Simulation summary

Calculations on trigonal GaBP2 (space group No. 156) with PW91 (remark: without LO-TO splitting) yield a highest-frequency Γ mode without LO–TO splitting of 694 cm-1.
With PBEsol, we obtain for orthorhombic HfSiO4 (space group No. 65) (on the lattice of GeSiO4) (remark: without LO-TO splitting) a highest-frequency Γ mode without LO–TO splitting of 1069 cm-1. When unstrained HfSiO4 (I41/amd) is measured, the highest zone-centre phonon is 1022 cm⁻¹ (powder, Raman spectroscopy).
Calculations on TaWMo2N4 (space group P3m1) with PET-MAD-S 1.6 (machine-learned potential) (remark: without LO-TO splitting) yield a highest-frequency Γ mode without LO–TO splitting of 762 cm-1.
With LDA, we obtain for rock salt SnSb (-1% uniaxial strain along [001]) (remark: without LO-TO splitting) a highest-frequency Γ mode without LO–TO splitting of 104 cm-1.
With PBE, we obtain for cubic BiLiMg (space group No. 216) (remark: doubtful; without LO-TO splitting) a highest-frequency Γ mode without LO–TO splitting of 342 cm-1.
With PBE+U, we obtain for orthorhombic TiSiO4 (space group No. 65) (remark: without LO-TO splitting) a highest-frequency Γ mode without LO–TO splitting of 829 cm-1.
Calculations on half-Heusler PtMgSb (space group No. 216) with LDA (remark: without LO-TO splitting) yield a highest-frequency Γ mode without LO–TO splitting of 237 cm-1.
With Tersoff (force field), we obtain for Ge3Si (space group R-3m) (+1.5% biaxial strain in the (0001) plane) (remark: without LO-TO splitting) a highest-frequency Γ mode without LO–TO splitting of 492 cm-1.
With PET-OMAD-S (machine-learned potential), we obtain for tetragonal PtRu (space group No. 123) (-0.8% biaxial strain in the (001) plane) (remark: without LO-TO splitting) a highest-frequency Γ mode without LO–TO splitting of 208 cm-1.
Calculations on monoclinic AgW3 (space group No. 10) with PET-OMAD-S (machine-learned potential) (remark: without LO-TO splitting) yield a highest-frequency Γ mode without LO–TO splitting of 219 cm-1.
Calculations on orthorhombic Ga4P2AsSb (space group No. 38) with PET-OMat-S (machine-learned potential) (remark: without LO-TO splitting) yield a highest-frequency Γ mode without LO–TO splitting of 325 cm-1.
With rigid-ion Morse (force field), we obtain for orthorhombic SnGeO4 (space group No. 65) (+1.5% uniaxial strain along [001]) (remark: without LO-TO splitting) a highest-frequency Γ mode without LO–TO splitting of 914 cm-1.